First-principles data

Co4Al3Si (P4/mmm, #123) was studied in r2SCAN meta-GGA, where its calculated band gap equals 0.00 eV. Within vdW-DF2, HfZrInN (P2/c, #13) (SL with (m, n) = (2, 2)) (remark: doubtful: it includes the strain energy of another functional's geometry) is found to have an energy of formation of -0.92 eV/atom. Within PET-OMAD-S (machine-learned potential), Ca2Sn2AsP (P4mm) is found to have a volume of 25.7 Å³/atom. Within r2SCAN meta-GGA, VCr2 (Fd-3m, #227) is found to have a volume of 12.3 Å³/atom. Within r2SCAN meta-GGA, Y2SeSF2 (P2/c) (2 + 2 superlattice) is found to have a mean electron mass of 0.76 m_e. Within HSE06 hybrid DFT, ordered In0.5Ga0.5P0.5As0.25Sb0.25 (C2, #5) (SL with (m, n) = (3, 3)) is found to have a volume of 25.5 Å³/atom. strontiofluorite (strontium difluoride) was studied in AFQMC, where its cohesive energy equals 5.375 eV/atom. Measurements on it find a cohesive energy of 1534 kJ/mol (atomization energy of the solid, per formula unit). Within r2SCAN meta-GGA, LiLa2AuO2TeS (Pmm2, #25) (SL with (m, n) = (1, 1)) (remark: doubtful) is found to have a mean electron mass of 0.34 m_e. ordered Rb0.5K0.5O (C2/m, #12) (SL with (m, n) = (2, 2)) was studied in GGA-PBEsol, where its energy of formation equals -1.11 eV/atom. Within GGA-PBEsol, ordered Rb0.5K0.5HSO3 (P-1, #2) (SL with (m, n) = (2, 2)) (remark: doubtful) is found to have a hole mass (harmonic mean over directions) of 4.803 m_e. Ag2B (P63/mmc, #194) was studied in PET-OMat-S (machine-learned potential), where its shear modulus (Hill average) equals 35.93 GPa, its Young's modulus (Hill average) equals 96.06 GPa, its elastic constant C11 equals 127.4 GPa, its elastic constant C12 equals 70.72 GPa, its elastic constant C13 equals 83.25 GPa and its elastic constant C33 equals 167.7 GPa. Fe3AlSiGe (Pmma, #51) (SL with (m, n) = (2, 2)) was studied in GGA-PBEsol, where its volume equals 11.1 Å³/atom. Tm2PdPtSb2 (P-4m2) (1 + 1 superlattice) was studied in MACE-MPA-0 (machine-learned potential), where its volume equals 23.3 Å³/atom. Within DD-r2SCANH, bismuth orthoniobate (BiNbO4) (P2/c, #13) is found to have a calculated band gap of 3.57 eV. As measured, BiNbO4 (Pnna) has a band gap of 3.08 eV (powder, diffuse reflectance). ScCoBC (Pmm2, #25) (SL with (m, n) = (1, 1)) was studied in HSE06 hybrid DFT, where its elastic Debye temperature equals 479.3 K. Within rSCAN, Hf2Ir3 (I4/mmm, #139) is found to have a density of states within about 0.4 eV of the Fermi level of 0.712 states/eV per atom. Within HSE06 hybrid DFT, Mg3Cd3SeSTe4 (Cm, #8) (SL with (m, n) = (2, 2)) is found to have a density of 4.580 g/cm³, a mean distance to the nearest neighbour of 2.676 Å, a lattice constant a of 19.19 Å, a lattice constant b of 4.482 Å, a lattice constant c of 17.89 Å and a β of the conventional cell of 103.5 °. Within HISS, FeReAu2Ga4 (P2/m, #10) (SL with (m, n) = (2, 2)) is found to have a density of states within about 0.4 eV of the Fermi level of 0.249 states/eV per atom, a spin polarisation near the Fermi level of 4.27 % and a largest spin moment on one atom of 2.558 μB. Within PET-OMat-S (machine-learned potential), Ti4Mn3Rh (P4/mmm) is found to have a volume of 13.7 Å³/atom. TaMoVCrC2 (Pm, #6) (SL with (m, n) = (2, 2)) was studied in OFR2 (remark: doubtful: it includes the strain energy of another functional's geometry), where its energy of formation equals -0.35 eV/atom. TiMnCo4Sn2 (P4/nmm, #129) (SL with (m, n) = (2, 2)) was studied in PET-OMat-S (machine-learned potential), where its bulk modulus equals 159 GPa. Within r2SCAN meta-GGA, Ta3Au (P4/mmm) is found to have a volume of 17.8 Å³/atom. Experimentally, Ta3Au (Pm-3n) has a volume of 17.78 Å³/atom (diffraction). Within HSE06 hybrid DFT, ordered Ba0.5Sr0.5CdBiH (P21/m, #11) (SL with (m, n) = (2, 2)) is found to have a calculated band gap of 0.71 eV. Within mTASK, ordered Cs0.5Rb0.5CN (Pm, #6) (SL with (m, n) = (1, 1)) is found to have a median energy of the optical transitions of 14.52 eV. ordered Sr3Sn0.5Si0.5O (P4/mmm, #123) (SL with (m, n) = (1, 1)) was studied in r2SCAN+rVV10, where its energy of formation equals -1.63 eV/atom. CaMgPb2P4 (P2221, #17) (SL with (m, n) = (2, 2)) was studied in r2SCAN meta-GGA, where its mean electron mass equals 0.16 m_e. Within r2SCAN meta-GGA, Hf2Ta2WRu (Pmm2, #25) (SL with (m, n) = (2, 2)) is found to have an energy of formation of -0.19 eV/atom. Ta5V5Cu2 (Pmma, #51) (SL with (m, n) = (2, 2)) was studied in PET-OMAD-S (machine-learned potential), where its energy of formation equals 0.11 eV/atom. MgPb2SnSe2S2 (P21/m) (2 + 2 superlattice) was studied in GLLB-SC, where its calculated band gap equals 1.04 eV. TiRu3Al2 (Cmmm, #65) was studied in GGA-PBEsol, where its density of states within about 0.4 eV of the Fermi level equals 0.705 states/eV per atom. MoPdCoNiGe2 (P4mm, #99) (SL with (m, n) = (1, 1)) was studied in AM05 (remark: doubtful: it includes the strain energy of another functional's geometry), where its energy of formation equals -0.26 eV/atom. ZrRhPdAg (Pmmm) was studied in WC, where its calculated band gap equals 0.00 eV.